Zr₂GaN (P6₃/mmc, No. 194) by r²SCAN -> bulk modulus 156 GPa
Na₂Sr₃LaCuZn₄Si₅ (R3m, No. 160) by r²SCAN+rVV10 -> magnetic moment 0.0 μB/atom
Ni4PtB2S (I4/mcm) by r²SCAN -> theoretical density 9.76 g cm⁻³, formation energy ΔEcp relative to the most competing phases 289 meV atom⁻¹, energy of cohesion 5.02 eV per atom, total density of states (TDOS) at EF 0.67 per eV per atom
ilmenite KSbO₃ by rev-vdW-DF2 -> formation enthalpy -1.7 eV per atom
Cs₂TaNiAs₂ (P4̄m2, No. 115) by r²SCAN+rVV10 -> magnetic moment 0.1 μB/atom
Li2HgGeSe4 (Pna21) by HSE06 -> calculated min. direct gap 2.28 eV, calculated band gap in the presence of spin-orbit coupling 2.15 eV; vs observed: Li2HgGeSe4 (orthorhombic, Pmn21): band gap = 2.27 eV
CoNi (P6̄m2, No. 187) by r²SCAN -> maximum local moment m_max 1.98 Bohr magnetons, saturation magnetization 1.41 T, absolute DOS spin polarization at EF 71 %, energy advantage of parallel spin alignment over the best alternative arrangement 110 meV per magnetic atom; vs observed: CoNi (alloy, Fm-3m): ordered moment = 1.8 μB (for Co, neutron diffuse scattering), saturation moment per atom = 1.235 μB (magnetic induction)
NaLiGd₂Mg₂Si₂O₈F₄ (I4₁/acd, No. 142) by HSE06 -> calculated min. direct gap 6.46 eV
Be2WMoN4 (Pmn21) by r²SCAN -> theoretical density 8.32 g cm⁻³, formation energy ΔEcp relative to the most competing phases -3 meV atom⁻¹, energy of cohesion 5.96 eV per atom
(202̄5) Zr₂Fe₃Ni surface (R3̄m, No. 166) by r²SCAN -> surface formation energy 2.5 J/m2
Ac₃Ta₃N₈ (P4/mbm, No. 127) by r²SCAN -> rigidity modulus 97 GPa, modulus of elasticity 249 GPa
La₄Ni₂ThTe₈ (I4̄, No. 82) by r²SCAN+rVV10 -> rigidity modulus 30 GPa, modulus of elasticity 77 GPa
LaAuSn (F-43m) by HSE06 -> calculated band-gap energy 0.3 eV
wurtzite AlN (P6₃mc, No. 186) by G0W0@r²SCAN -> calculated Eg^G₀W₀ 6.37 eV; vs observed: band gap = 6.28 eV (wurtzite, 300 K)
VO[BO2F(OH)] (P-1) by r²SCAN+U+rVV10 -> formation enthalpy -2.2 eV per atom
(1 1 0) BaCuSi surface (P2₁3, No. 198) by r²SCAN -> surface formation energy 0.7 J/m2
Fe₉GaGe₂ (I4/mmm, No. 139) by r²SCAN -> magnetic moment 1.9 μB/atom
Ba₃Sr(O₂)₄ (P2/c, No. 13) by G0W0@r²SCAN -> calculated Eg^G₀W₀ 4.97 eV
(0 0 1) TaB surface (Cmcm, No. 63) by PBEsol -> WF 3.7 eV; vs observed: TaB (Cmcm): work function = 2.9 eV
ThZrO₄ (Fd3̄m, No. 227) by HSE06 -> calculated band-gap energy 5.1 eV
BaLa₅Sb₂Te₄ (P4/mmm, No. 123) by r²SCAN+rVV10 -> theoretical density 6.21 g cm⁻³, formation energy ΔEcp relative to the most competing phases 33 meV atom⁻¹, energy of cohesion 5.03 eV per atom, total density of states (TDOS) at EF 0.43 per eV per atom
Sr₃Ca₃CuNi₄O₁₅ (P1, No. 1) by r²SCAN -> bulk modulus 97 GPa
KWO₃F (P6̄, No. 174) by r²SCAN -> formation energy ΔEcp relative to the most competing phases -10 meV atom⁻¹
TiIrPt2 (P4/mmm), (212) surface by r²SCAN -> WF 4.8 eV
K7AgSi4O12 (Pm), (001) surface by r²SCAN -> surface formation energy 0.3 J/m2
(101̄0) LiFeIr₃Al surface (P3m1, No. 156) by r²SCAN -> surface formation energy 2.5 J/m2
(0001) Al₂W₃N₆ surface (P6₃/mcm, No. 193) by r²SCAN -> WF 3.4 eV
Hf₃Zn₃N (Fd3̄m, No. 227) by r²SCAN+rVV10 -> theoretical density 11.76 g cm⁻³, formation energy ΔEcp relative to the most competing phases -34 meV atom⁻¹, energy of cohesion 5.10 eV per atom, total density of states (TDOS) at EF 0.45 per eV per atom
CsY3Te4 (R-3m), (01-18) surface by PBEsol -> surface formation energy 0.4 J/m2
(0001) La₃YIr₂ surface (R3̄m, No. 166), slab: large by RPBE -> adsorption energy of CO calculated with the RPBE functional -0.88 eV
BaGeSe2 (Pbcm) by r²SCAN -> bulk modulus 25 GPa
SnGe₄Si₃ (P4̄3m, No. 215) by HSE06 -> calculated band-gap energy 0.8 eV